Simulation summary

Q: What does PBEsol + spin-orbit coupling give for tetragonal Al9HfSc2 (space group P4/mmm)?
A: The electrical resistivity along the a axis at 300 K is 9.5 uOhm cm and the resistivity parallel to c at 300 K is 9.8 uOhm cm.

Task: estimate the DFT-r2SCAN result for CaZn2AlSi (space group Imm2).
Answer: electrical resistivity along the a axis at 300 K 8.7 uOhm cm, ρ (I ∥ b) at 300 K 9.7 uOhm cm and resistivity parallel to c at 300 K 33 uOhm cm

Q: What does PBEsol + spin-orbit coupling give for hexagonal In3Au2RhMg3 (space group P-62m)?
A: The electrical resistivity along the a axis at 300 K is 15 uOhm cm and the resistivity parallel to c at 300 K is 29 uOhm cm.

Task: estimate the DFT-r2SCAN result for orthorhombic Al2Sr3Ge2 (space group Immm).
Answer: electrical resistivity along the a axis at 300 K 39 uOhm cm, ρ (I ∥ b) at 300 K 52 uOhm cm and resistivity parallel to c at 300 K 640 uOhm cm

Task: estimate the DFT-PBEsol result for antiperovskite PtMn3N.
Answer: electrical resistivity along the a axis at 300 K 96 uOhm cm and resistivity parallel to c at 300 K 280 uOhm cm
Experimentally, PtMn3N (Pm-3m) has a resistivity of 109 μΩ cm (film, 5 nm, 295 K, DC four-point probe).

Q: What does DFT-r2SCAN give for hexagonal CuYGe (space group P6_3/mmc)?
A: The electrical resistivity along the a axis at 300 K is 37 uOhm cm and the resistivity parallel to c at 300 K is 130 uOhm cm.

Task: estimate the DFT-r2SCAN result for orthorhombic AgCa (space group Cmcm).
Answer: electrical resistivity along the a axis at 300 K 15 uOhm cm, ρ (I ∥ b) at 300 K 14 uOhm cm and resistivity parallel to c at 300 K 7.5 uOhm cm

Task: estimate the PBEsol + spin-orbit coupling result for trigonal InBi4Se7 (space group P-3m1).
Answer: electrical resistivity along the a axis at 300 K 650 uOhm cm and resistivity parallel to c at 300 K 1700 uOhm cm

Q: What does DFT-r2SCAN give for tetragonal Pd2BaP2 (space group P4/mmm)?
A: The electrical resistivity along the a axis at 300 K is 14 uOhm cm and the resistivity parallel to c at 300 K is 36 uOhm cm.

Q: What does DFT-r2SCAN give for epsilon-Ti2N (space group P4_2/mnm)?
A: The electrical resistivity along the a axis at 300 K is 38 uOhm cm and the resistivity parallel to c at 300 K is 13 uOhm cm.

Q: What does DFT-r2SCAN give for hexagonal SnPtSm (space group P-62m)?
A: The electrical resistivity along the a axis at 300 K is 48 uOhm cm and the resistivity parallel to c at 300 K is 24 uOhm cm.

Q: What does DFT-r2SCAN give for tetragonal Zn12Y (space group I4/mmm)?
A: The electrical resistivity along the a axis at 300 K is 13 uOhm cm and the resistivity parallel to c at 300 K is 7.0 uOhm cm.

Q: What does PBEsol + spin-orbit coupling give for ThAu2Al2 (space group P4/nmm)?
A: The electrical resistivity along the a axis at 300 K is 22 uOhm cm and the resistivity parallel to c at 300 K is 56 uOhm cm.

Q: What does DFT-r2SCAN give for tetragonal IrCaSi3 (space group I4mm)?
A: The electrical resistivity along the a axis at 300 K is 36 uOhm cm and the resistivity parallel to c at 300 K is 28 uOhm cm.

Task: estimate the DFT-r2SCAN result for Np (space group Pnma).
Answer: electrical resistivity along the a axis at 300 K 89 uOhm cm, ρ (I ∥ b) at 300 K 76 uOhm cm and resistivity parallel to c at 300 K 80 uOhm cm
In experiments on it, the resistivity is 120 μΩ cm (orthorhombic) and the resistivity is 116.4 μΩ cm (α, 310 K, potentiometric).

Task: estimate the PBEsol + spin-orbit coupling result for orthorhombic Au2Sr (space group Imma).
Answer: electrical resistivity along the a axis at 300 K 10 uOhm cm, ρ (I ∥ b) at 300 K 19 uOhm cm and resistivity parallel to c at 300 K 13 uOhm cm